First-principles data

r²SCAN+rVV10 predicts that a sheet of α-GeSe (space group Pnma) (3 layers) has a VBM depth below vacuum of 4.93 eV. Experiment gives GeSe (orthorhombic (GeS-type, Pnma)) an ionisation energy of 5.47 eV (photoemission).
PBE0@PBE gives a Te-for-Se substitution (site 5 of 7) in trigonal Sn4SSe7 (space group P3m1, #156) (substituted fraction x = 1/21) a computed largest spacing between adjacent energy levels near the Fermi level of 1.549 eV and a computed occupied-unoccupied gap of 1.549 eV.
DFT-PBEsol predicts that a slab cut parallel to the (110) plane of MgSiN2 (about 10 Å thick, orientation given in the ordered crystal's axes, with beryllium in place of the outermost magnesium) has a VBM depth below vacuum of 6.32 eV.
DFT-PBE predicts that a hexagonal Rh3W(0001) slab (space group P63/mmc, #194) (4.4 Å thick layer) has a vacuum work function of 5.10 eV.
DFT (LDA) predicts that the (001) surface of HfOS (space group P213) (5.6 Å film) (remark: doubtful: it includes the strain energy of another functional's geometry) has an E_surf of 1.58 J m-2.
DFT-PBEsol predicts that neutral O in an interstitial position in tetragonal TiHf4N5 (space group I4/mmm, #139) (50 atoms per supercell) has a density of states N(E) averaged over approximately EF ± 0.4 eV of 0.303 states/eV per atom.
non-SCC DFTB (tight binding) predicts that the (100) surface of alpha-cristobalite SiO2 (space group P41212) (12.7 Å film) has an E_surf of 1.11 J m-2. In experiments on SiO2 (amorphous), the mean surface energy is 0.26 J/m² (siloxane (Si-O-Si) surface).
MACE-MPA-0 (machine-learned potential) gives an orthorhombic TiZrO4(100) slab (space group Pmn21, #31) (7.9 Å thick layer) an E_surf of 0.49 J m-2.
optB88-vdW predicts that the (001) surface of Ti5Te4 (space group I4/m) (5.6 Å film) has a density of states N(E) averaged over approximately EF ± 0.2 eV of 1.005 states/eV per atom.
DFT-PBEsol gives a hexagonal TaHfN2(11-20) slab (space group P-6m2, #187) (7.5 Å thick layer) a density of states N(E) averaged over approximately EF ± 0.2 eV of 0.542 states/eV per atom.
DFT-PBEsol gives an orthorhombic NiCoFe2(110) slab (space group Pmmm, #47) (4.0 Å thick layer) a net spin moment of 1.97 μB per atom.
DFT (LDA) predicts that a neutral H vacancy in brucite H2MgO2 (45 atoms per supercell) has a total spin moment per cell of 1 Bohr magnetons and a largest on-site spin moment of 0.605 Bohr magnetons.